DFT results

1. NaNpCO₅ (Pmn2₁), neutral missing oxygen atom (VO) (site 3 of 4), 32-atom cell: LDA+U total magnetization of the cell 10 Bohr magnetons, max. atomic spin moment ms 2.683 Bohr magnetons
2. MgCr₂O₄ (I4₁/amd): DFT-PBEsol lattice constant a 5.927 Å, cell length c 8.109 Å; vs observed: a = 5.894, c = 8.315 Å (5.7 K, synchrotron X-ray powder diffraction)
3. (110) CsVCl₆ surface (F4̄3m), 14.2 Å film: BEEF-vdW E_vac − E_CBM 6.5 eV
4. M-YNbO₄: vdW-DF-cx E_f -3.4 eV atom⁻¹
5. skippenite (Bi2Se2Te) (R-3m), Br substituting for Se, 1 in 14: HSE06+D3(BJ) theoretical max. energy gap near EF 1.133 eV, theoretical HOMO-LUMO gap 0.000 eV; vs observed: undoped Bi2Se2Te (alloy, R-3m): band gap = 0.25 eV (ARPES at 10-80 K)
6. L12 TiIr3 (Pm-3m), Nb substituting for Ti, 1 in 8: vdW-DF-cx (remark: doubtful: it includes the strain energy of another functional's geometry) ΔE_sub 0.3 eV
7. (112̄0) Sc₂O surface (P3̄m1), 4.8 Å film: DFT-r2SCAN average DOS within approximately ±0.2 eV of the Fermi level 1.132 states/eV per atom
8. MnFe6Al5 (Cmmm), (010) surface, 12.0 Å film: SCAN+rVV10 (remark: doubtful) average DOS within approximately ±0.2 eV of the Fermi level 0.691 states/eV per atom, spin polarization near EF -16.08 %, max. atomic spin moment ms 2.363 Bohr magnetons
9. (100) orthorhombic BeSiN₂ surface (Pna2₁), 5.0 Å film: BEEF-vdW E_vac − E_CBM 3.0 eV
10. W₃MoCrN₅ (P3m1), tin dopant on a molybdenum site (SnMo), 1 in 4: DFT-PBEsol ΔE_sub 3.5 eV
11. LaAgCdP₂ (P3m1), neutral cadmium-on-lanthanum antisite (CdLa), 45-atom cell, from the pure elements: WC (remark: doubtful: it includes the strain energy of another functional's geometry) formation enthalpy 4.6 eV
12. SrHfO₃ (Cmcm), yttrium dopant on a strontium site (YSr) (8-fold site), 1 in 8: rev-vdW-DF2 (remark: doubtful: it includes the strain energy of another functional's geometry) ΔE_sub 1.6 eV
13. HfS3 (P21/m), Bi substituting for Hf, 1 in 8: DD-r²SCANH (remark: doubtful: the k-points may have missed a band edge, or a crossing of bands) theoretical HOMO-LUMO gap 0.436 eV
14. CaNb2Ir2 (I4/mmm), Ta substituting for Nb, 1 in 10: DFT-r2SCAN ΔE_sub -0.1 eV
15. (100) V₃Mo₄ surface (I4/mmm), 4.6 Å film: DFT-r2SCAN work function 4.0 eV
16. (001) Au₃InGaSb surface (P2₁/m), 8.1 Å film: rev-vdW-DF2 work function 4.4 eV
17. FeCo2Pt (I-4m2), (100) surface, 7.2 Å film: DFT-HSE06 theoretical bandgap 0.0 eV
18. MgZn₂O₃ (P3̄m1): r²SCAN+D3(BJ) cell volume per atom 9 Å^3/atom
19. TiTa₂B₄ (Immm), tungsten dopant on a tantalum site (WTa), 1 in 10: DFT-r2SCAN lattice constant a 3.096 Å, b lattice parameter 3.262 Å, cell length c 13.90 Å, average nearest-neighbor distance at the 7-coordinate dopant site 2.382 Å, ΔV/V (per-atom volumes) -0.610 %
20. Cs₂CaZn₂SeS₃ (Cm): PET-OMAD-S+D3(BJ) (machine-learned potential) incompressibility 35 GPa
21. Mg₂FeH₆ (Fm3̄m), neutral missing magnesium atom (VMg), 36-atom cell, from the pure elements: MACE-MPA-0 (machine-learned potential) formation enthalpy 3.1 eV
22. ZnBi2F8 (C2/m), (010) surface, 7.3 Å film: DFT-PBEsol E_vac − E_CBM 3.4 eV
23. chalcopyrite-type ZnSnSb₂, lead dopant on a zinc site (PbZn), 1 in 10: DFT-r2SCAN theoretical HOMO-LUMO gap 0.000 eV
24. IrRhZnAl (F-43m): DFT-HSE06 average DOS within approximately ±0.2 eV of the Fermi level 0.199 states/eV per atom, average band velocity magnitude at EF 11.42 10⁵ m/s